Calculations on tetragonal LuZnGa3 (I4mm, No. 107) with r²SCAN yield a density of states N(E) averaged over approximately EF ± 0.2 eV of 0.206 states/eV per atom, an unscreened plasma energy averaged over polarisation directions of 4.711 eV, a basal-plane Drude plasma energy ħω_p of 5.289 eV, a ρ × λ (directional average) of 20.23 10⁻¹⁶ Ω m², a ρλ figure of merit for basal-plane transport of 16.87 10⁻¹⁶ Ω m² and a ρλ figure of merit for c-axis transport of 33.66 10⁻¹⁶ Ω m².
Calculations on orthorhombic Ca3In2Ge (Cmmm, No. 65) with PET-MAD-S 1.6 (machine-learned potential) yield a formation enthalpy of -0.58 eV/atom.
With r²SCAN, we obtain for Sn2GeSiO8 (Cmmm) a bulk modulus K of 244 GPa.
With r2SCAN+D3(BJ)-ATM, we obtain for FrInSe2 (R-3m) a lowest optical-branch frequency at the BZ center (negative for an imaginary mode) of 43.95 cm⁻¹, a direction-averaged optical dielectric constant of 6.430 and a mean long-wavelength refractive index of 2.536.
Measurements on Bi2SeO5 (Aem2) find a volume of 15.91 Å³/atom (293 K, diffraction). With r2SCAN+D3(BJ)-ATM, we obtain for α-Bi2SeO5 (Aem2, No. 39) a cell volume per atom of 15.9 Å³ per atom.
With PBEsol, we obtain for FeCo4Mn (P3m1) a cell volume per atom of 10.2 Å³ per atom.
Calculations on LaLuV2O8 (I-4m2) with HSE06 yield a calculated Eg of 4.62 eV.
With r²SCAN, we obtain for orthorhombic Ca2ThS4 (Cmmm, No. 65) a cell volume per atom of 27.5 Å³ per atom.
With vdW-DF3-opt2, we obtain for BaInGeH (P3m1) a calculated lowest direct bandgap of 0.316 eV.
With vdW-DF-cx+U, we obtain for LiFeHf2O6 (R3) a largest on-site spin moment of 4.295 Bohr magnetons.
Calculations on monoclinic Ca3HfZr2Sb6 (Cm, No. 8) with r²SCAN yield an avg. distance from Zr to its 6 NNs of 2.950 Å and an avg. distance from Hf to its 6 NNs of 2.929 Å.
Calculations on tetragonal Sc2PN (P4/mmm, No. 123) (at p = 4.5 GPa) with PBEsol yield a lowest optical-branch frequency at the BZ center (negative for an imaginary mode) of -138.3 cm⁻¹.
Calculations on monoclinic HgAl2Se2 (C2/m, No. 12) with LDA yield a cell volume per atom of 25.9 Å³ per atom.
With r2SCAN-L, we obtain for cubic MoFeCoPb (F-43m, No. 216) a calculated Eg of 0.00 eV.
With PBEsol, we obtain for cubic BaSrAgBi (F-43m, No. 216) (biaxially strained by +4.5% in the (111) plane, cell otherwise fixed) (remark: without LO-TO splitting) a highest-frequency Γ mode without LO–TO splitting of 94 cm⁻¹.
With SevenNet-l3i5 (machine-learned potential), we obtain for tetragonal Ba2CaRuO6 (I4/m, No. 87) (remark: not the ground state) a bulk modulus K of 110 GPa.
Calculations on PtRhB2 (I-4m2) (at 4.5 GPa) with r²SCAN yield a cell volume per atom of 13.1 Å³ per atom.
Calculations on tetragonal YCo2Ge2 (I4/mmm, No. 139) (-1.5% (001) biaxial strain) with BEEF-vdW yield a density of states N(E) averaged over approximately EF ± 0.2 eV of 0.572 states/eV per atom, a strain energy per atom of 4.163 meV/atom and an average in-plane normal stress (+ tensile, − compressive) of -3.150 GPa.
With PBEsol, we obtain for monoclinic KMgCuS2 (P2/c, No. 13) a ΘD (elastic) of 237.0 K.
With rev-vdW-DF2, we obtain for cubic ZrPtCoAl (F-43m, No. 216) (remark: not the ground state) a net magnetic moment μ of 0.34 μB/atom.
With PET-OMAD-S (machine-learned potential), we obtain for tetragonal Mg4RhAu (P4/mmm, No. 123) a C44 of 60.38 GPa, a ν_VRH of 0.274, a polycrystalline P-wave velocity of 4.245 km/s, a polycrystalline transverse sound velocity of 2.368 km/s and a ΘD (elastic) of 302.5 K.
With PET-OMat-S (machine-learned potential), we obtain for monoclinic Ta2WNbC2 (Pm, No. 6) a bulk modulus K of 247 GPa.
Calculations on hexagonal HfCuSn (P63mc, No. 186) (ε_[1-100] = -2%, uniaxial) with HSE06 yield a cell volume per atom of 18.3 Å³ per atom.
With HSE06+D3, we obtain for rhombohedral Sr2SI2 (R-3m, No. 166) a calculated lowest direct bandgap of 4.472 eV.
With GFN1-xTB (tight binding), we obtain for cubic Ga4AsN3 (P-43m, No. 215) a cell volume per atom of 15.2 Å³ per atom.
Calculations on tetragonal ordered W1.5Mo1.5Ru (P-4m2, No. 115) with r2SCAN+SOC yield a calculated Eg of 0.00 eV.
With MACE-MPA-0 (machine-learned potential), we obtain for Y6Si3TeS2 (C2/m) a bulk modulus K of 72 GPa.
With HSE06, we obtain for hexagonal NiSn (P63/mmc, No. 194) (ε_[0001] = +0.75%, uniaxial) a density of states N(E) averaged over approximately EF ± 0.2 eV of 0.398 states/eV per atom, an avg. Fermi velocity vF of 9.369 10⁵ m/s, a strain energy per atom of 0.357 meV/atom and a longitudinal stress in uniaxial tension (+) or compression (−) of 1.023 GPa.
With PBEsol, we obtain for orthorhombic Ti2GaGe3 (Amm2, No. 38) (+2.4% (001) biaxial strain) a lowest optical-branch frequency at the BZ center (negative for an imaginary mode) of 97.02 cm⁻¹.
Calculations on monoclinic Na2TiCrSe4 (P2/m, No. 10) with r2SCAN+rVV10 yield a cell volume per atom of 20.8 Å³ per atom.
With r²SCAN, we obtain for Ba2ZnF6 (P-3m1) a lowest optical-branch frequency at the BZ center (negative for an imaginary mode) of -30.78 cm⁻¹, a direction-averaged optical dielectric constant of 2.574, a mean long-wavelength refractive index of 1.604 and a refractive index difference ne − no of -0.002.
With PBEsol+DMFT, we obtain for trigonal HfMoS3Te (P3m1, No. 156) (-0.8% (0001) biaxial strain) a largest paramagnetic-state d-shell local moment at long times of 0.054 Bohr magnetons, a largest instantaneous d-shell moment m_inst of 1.776 Bohr magnetons and an effective mass enhancement of 1.021.